Simulation summary

Hg2Zn3CdSe6 (P1) by HSE → mean distance from Cd to its 4 nearest neighbours 2.640 Å
Mn2Fe4Al3In3 (I4/mmm) by GGA-PBEsol (remark: doubtful) → net magnetic moment 0.98 μB per atom
SrCa3Te2S2 (Cmmm), -0.75% (001) biaxial strain by GGA-PBEsol → static dielectric constant 27.7
BaMg2O3 (Immm) by MS0 → formation energy -2.81 eV per atom
TlGaSSe (P6_3mc), +1.2% (0001) biaxial strain by SCAN+rVV10 → volume 26.0 Å³ per atom
SrRhSn (P4/nmm), +3% uniaxial strain along [110] by r²SCAN → lattice constant a 4.604 Å, lattice constant c 7.401 Å, density 6.549 g/cm³, mean distance to the nearest neighbour 2.878 Å, shortest distance from Sr to its first shell of neighbours 3.263 Å, longest distance from Sr to its first shell of neighbours 3.440 Å
EuNi3 (R-3m) by PBEsol+U → density of states within about 0.2 eV of the Fermi level 1.047 states/eV per atom, mean Fermi velocity 2.490 10⁵ m/s, spin polarisation near the Fermi level 15.99 %, largest spin moment on one atom 6.744 μB
CuPN2 (I-42d) by TM → volume 9.5 Å³ per atom
TaTi3CN3 (P-6m2) by optB86b-vdW (remark: doubtful: it includes the strain energy of another functional's geometry) → formation energy -1.37 eV per atom
Mg2SiGeSe6 (R3) by rMS-RPBEl → calculated band gap 0.56 eV
Ba2Co3IrAs4 (C222) by r²SCAN → density 7.782 g/cm³, mean distance to the nearest neighbour 2.524 Å, lattice constant a 5.615 Å, lattice constant b 12.65 Å, lattice constant c 5.669 Å, mean distance from Ir to its 4 nearest neighbours 2.417 Å
Hg3Zn2Te5 (Imm2) by Stillinger-Weber (force field) → lowest optical phonon at the zone centre (negative if imaginary) 33.62 cm⁻¹
polar orthorhombic zirconium dioxide, -0.5% (010) biaxial strain by r²SCAN → energy relative to the unstrained cell 0.704 meV/atom, mean in-plane stress, positive in tension -1.975 GPa
cubic spinel germanium(IV) nitride by GGA-PBEsol → mean electronic relative permittivity 6.931, long-wavelength refractive index (mean over directions) 2.633, birefringence (extraordinary less ordinary index) 0.000 [experimental value: refractive index 2.4 (Brillouin scattering combined with laser ultrasonics)]
Na2AgAsS4 (I-4) by r²SCAN → mean electron effective mass 1.19 electron masses
CoAuSn4 (P4/mmm) by r²SCAN → lattice constant a 4.488 Å, lattice constant c 6.597 Å, density 9.131 g/cm³, mean distance to the nearest neighbour 2.734 Å
In2Ga5N4As3 (Cm) by GGA-PBEsol → volume 16.6 Å³ per atom
KCaSb (P6_3/mmc) by LDA → volume 29.7 Å³ per atom
Hg7Se6Te (R3m) by SevenNet-0+D3(BJ) (machine-learned potential) (remark: without LO-TO splitting) → highest zone-center phonon frequency 171 cm⁻¹
CaSnF6 (P312), at 4 GPa by PET-OMat-S (machine-learned potential) → volume 14.5 Å³ per atom
Si4GeSn3 (P-43m) by r²SCAN → volume 25.7 Å³ per atom
La2Rh2Sb (Immm) by GGA-PBEsol → formation energy -0.88 eV per atom
MgTaIrZn (F-43m) by HSE → calculated smallest direct gap 1.266 eV, hole mass (harmonic mean over directions) 0.522 m_e, shear modulus (Hill average) 69.18 GPa, Young's modulus (Hill average) 183.9 GPa, elastic constant C11 221.5 GPa, elastic constant C12 157.9 GPa
La2AlSi2 (Immm), on the lattice of La2InSi2 by r²SCAN → resistivity at 300 K 80.9 μΩ cm
RbKO (F-43m) by LDA → formation energy -1.25 eV per atom
purple plague (AuAl2) (Fm-3m) by LDA → lowest optical phonon at the zone centre (negative if imaginary) 235.0 cm⁻¹
Sc2GaP (Cmcm), -1% (001) biaxial strain by r²SCAN → volume 19.2 Å³ per atom
CuNi2Al3 (P4/mmm) by MS-PBEl → volume 12.2 Å³ per atom
TlAsF6 (thallium hexafluoroarsenate) (R-3) by GGA-PBEsol → calculated smallest direct gap 4.871 eV
Si2SO3 (C2) by r²SCAN → volume 16.6 Å³ per atom
RbGaF3 (P-1) by r²SCAN → volume 18.9 Å³ per atom
RuGa2 (I4/mmm) by GAM → lowest optical phonon at the zone centre (negative if imaginary) 210.0 cm⁻¹